First-principles data

CrIrCoPb in F-43m, (110) surface, 6.7 Å film | DFT-PBE (remark: doubtful) | N(E) within ~0.2 eV of E_F: 1.267 states/eV per atom | spin polarization near the Fermi level: 53.41 % | largest local spin magnetic moment μ_spin: 3.247 μB
N6Ti5Zr in C2/m, (100) surface, d_slab = 19.2 Å | DFT-PBEsol | ⟨d_NN⟩: 2.083 angstrom | slab thickness between the outermost nuclei: 17.32 angstrom | separation of the closest pair of atoms: 2.027 angstrom
Ga2Li3 in R-3m | revPBE | volume per atom: 16.0 A^3/atom; vs measured: volume 15.30 Å³/atom (diffraction)
BrClK2 in P4/mmm | PET-MAD-S 1.6 (machine-learned potential) | energy of mixing ΔE_mix (reference states: KCl and KBr, both in space group Fm-3m): 11.59 meV atom⁻¹
Ge2ZrTiO8 in C222 | DFT-PBEsol | density: 4.858 g cm⁻³ | ⟨d_NN⟩: 1.919 angstrom | a-axis lattice constant: 5.313 angstrom | lattice parameter b: 9.972 angstrom | lattice parameter c: 5.320 angstrom | mean bond length at the Ge site for 6-fold coordination: 1.914 angstrom
CoGeNiSi3 in R3m | DFT-PBEsol | N(E) within ~0.2 eV of E_F: 0.202 states/eV per atom
AlGaIn2O6 in R3 | DFT-PBE | a-axis lattice constant: 5.281 angstrom | lattice parameter c: 13.92 angstrom
L12 Pd3Au in Pm-3m | PET-OMat-S (machine-learned potential) | volume per atom: 15.9 A^3/atom
α-O5V2 in Pmmn, sheet, 2-layer slab | HSEsol | theoretical band gap E_g: 3.41 eV; vs measured: bulk O5V2 (Pmmn): band gap 2.1 eV
TiSiC2 in P63mc | SevenNet-0 (machine-learned potential) | K_0: 192 GPa
chalcopyrite CuInSe2 in I-42d, (110) surface, 4.1 Å film | DFT-PBEsol | ionization energy: 5.35 eV; vs measured: CuInSe2 (I-42d): ionisation energy 5.65 eV (single crystal, (011) face, photoelectron spectroscopy)
LiAlPI in R3m, (11-20) surface, 6.3 Å film | WC (remark: doubtful: the cells may differ in a second way, such as a distortion that only some of them made, so their differences needn't come from the stated change) | conduction band minimum below the vacuum level: 3.45 eV
C40 Si2V in P6422, titanium incorporated on the vanadium sublattice (Ti_{V}), Ti doping level: 11.1% | WC | N(E) within ~0.4 eV of E_F: 0.433 states/eV per atom
Al3Ga2InP6 in Cm | SCAN | volume per atom: 21.2 A^3/atom
L12 Fe3Pt in Pm-3m, (111) surface, 8.5 Å film | WC | spin polarization near the Fermi level: -49.76 % | largest local spin magnetic moment μ_spin: 2.698 μB
GeNiSiTi in Pmn21, (100) surface, d_slab = 7.7 Å | RPBE (remark: doubtful: it includes the strain energy of another functional's geometry) | surface energy σ: 0.95 J/m^2
CuHf2Ni in Amm2, (010) surface, d_slab = 8.1 Å | DFT-PBEsol | N(E) within ~0.2 eV of E_F: 0.984 states/eV per atom
Tl6TaNbSe8 in P-43m | DFT-PBEsol | density: 7.471 g cm⁻³ | ⟨d_NN⟩: 2.693 angstrom | a-axis lattice constant: 7.796 angstrom | mean bond length at the Nb site for 4-fold coordination: 2.399 angstrom | mean bond length at the Ta site for 4-fold coordination: 2.396 angstrom
Ga3AsSb2 in Imm2, (100) surface, 4.3 Å film | DFT (LDA) | surface energy σ: 0.56 J/m^2
orthorhombic GeS in Pnma, sheet, 1 layer | rev-vdW-DF2 | energy of cleavage: 0.51 J/m^2
Mn3Sn in P63/mmc | DFT-PBE | N(E) within ~0.2 eV of E_F: 0.867 states/eV per atom | spin polarization near the Fermi level: -0.04 % | largest local spin magnetic moment μ_spin: 1.736 μB; vs measured: ordered moment 3 μB (for Mn, by neutron diffraction)
HfN3TiZr in Imm2, (010) surface, d_slab = 8.9 Å | DFT-PBE | work function φ: 2.04 eV
EuP2Zn2 in P-3m1, (11-20) surface, d_slab = 6.0 Å | DFT-PBEsol | work function φ: 3.51 eV
GeHf2SiTe2 in P-4m2, tin incorporated on the hafnium sublattice (Sn_{Hf}), substitution level 1/8 | DFT-PBEsol | N(E) within ~0.4 eV of E_F: 0.280 states/eV per atom